We ran DFT-PBE on tetragonal HfSi5Ge6 [P-4m2] and found that its electronic DOS in a window of about ±0.4 eV centered on the Fermi energy is 0.202 states/eV per atom.
When hexagonal molybdenum monophosphide (+1.2% equibiaxial strain in (0001)) is calculated with optB88-vdW, the calculated band gap Eg is 0.0 eV. In the lab, unstrained MoP (P-6m2) shows a band gap of 0 eV (a metal, no gap).
When monoclinic W2Zr2SeTe7 [Pm] is calculated with rev-vdW-DF2, the ρ is 7.821 g/cm³, the mean nearest-neighbour (NN) spacing is 2.737 Å, the length of lattice vector a is 6.383 Å, the unit cell dimension b is 3.654 Å, the c is 13.86 Å and the cell angle beta (conventional cell) is 91.04 degrees.
When MoSeTe [P63mc] (-1% biaxial strain in the (0001) plane) is calculated with PET-OMat-S+D3(BJ) (machine-learned potential), the strain energy is 2.605 meV/atom and the direction-averaged in-plane stress σip (positive for tension) is -1.938 GPa.